Simulation summary

Compound, Space group, System, lab value, Theory, Remark, Result
NaScAs2O7, C2, -, -, r²SCAN+D3(BJ), -, calculated minimum vertical band gap 4.666 eV
InAuRa2O4, P4/mmm, -, -, HSE06, -, calculated minimum vertical band gap 2.958 eV
Al4GaP5, I-4m2, -, -, r2SCAN, -, calculated minimum vertical band gap 2.003 eV
In7P5As2, R3m, -, -, GW (G0W0@r²SCAN), -, calculated minimum vertical band gap 0.812 eV
Al3InP4, P3m1, +6.75% shear strain between [0001] and [1-100], -, GLLB-SC, -, calculated minimum vertical band gap 2.853 eV
GaIn5P5As, P3m1, -2% biaxial strain in the (11-20) plane, -, PBEsol0, -, calculated minimum vertical band gap 1.519 eV
TeBr3, Cm, -, -, LC-ωPBE, -, calculated minimum vertical band gap 7.309 eV
PbSrCs2Cl6, Fm-3m, -, -, DD-RSH-CAM, -, calculated minimum vertical band gap 6.813 eV
Mg2NF, I4_1/amd, -, -, HSE06@PBE, -, calculated minimum vertical band gap 3.568 eV
AlCdSiN3, P2_1, -, -, PBEsol+D3(BJ), -, calculated minimum vertical band gap 2.861 eV
Mg2Be2STe3, Pmm2, -, -, HSE06, -, calculated minimum vertical band gap 2.358 eV
YAuSTe, R-3m, -, -, HISS, -, calculated minimum vertical band gap 0.818 eV
NbLaBa2O6, R-3, -0.8% biaxial strain in the (0001) plane, -, HSE06, -, calculated minimum vertical band gap 4.732 eV
SrHOI, P63mc, at 1.5 GPa, -, evGW0@PBEsol, -, calculated minimum vertical band gap 5.880 eV
InAuZr, F-43m, -, -, TPSSh, -, calculated minimum vertical band gap 0.826 eV
Sn2HgZnO6, R3, -, -, HSE12+SOC, -, calculated minimum vertical band gap 2.609 eV; orientationally averaged effective hole mass (harmonic average) 1.425 mₑ
LiScNiSi, F-43m, -1.2% biaxial strain in the (001) plane, -, HSE06, -, calculated minimum vertical band gap 1.369 eV; E_strained − E_unstrained 2.697 meV atom⁻¹; ⟨σ∥⟩ (tension positive) -2.798 GPa
Pb2Mg2SSe3, P3m1, -, -, GLLB-SC, -, calculated minimum vertical band gap 2.994 eV
ZnSrO2, P3_121, -, "ZnSrO2 (Pnma): band gap = 3.95 eV (nanostructure, optical absorption edge)", HSE06, -, calculated minimum vertical band gap 3.865 eV
NbYO4, P2/c, -, "NbYO4 (monoclinic fergusonite, C2/c): band gap = 4.55 eV (powder, UV-vis diffuse reflectance)", HSE06, -, calculated minimum vertical band gap 5.335 eV
rhombohedral Al4C3, R-3m, -1% biaxial strain in the (10-10) plane, -, TASK, -, calculated minimum vertical band gap 2.636 eV
PtSr2O4, Cmmm, -, -, evGW0@r²SCAN, -, calculated minimum vertical band gap 3.606 eV
SnZrBa2O6, Fm-3m, at 4 GPa, "BaZr0.5Sn0.5O3 (alloy, Pm-3m) at ambient pressure: band gap = 4.2 eV (UV-vis diffuse reflectance at room temperature)", TASK, -, calculated minimum vertical band gap 5.773 eV
GaCuTe2, P-4m2, -, GaCuTe2 (I-42d): band gap = 1.2 eV, GW (G0W0@r²SCAN), doubtful, calculated minimum vertical band gap 0.519 eV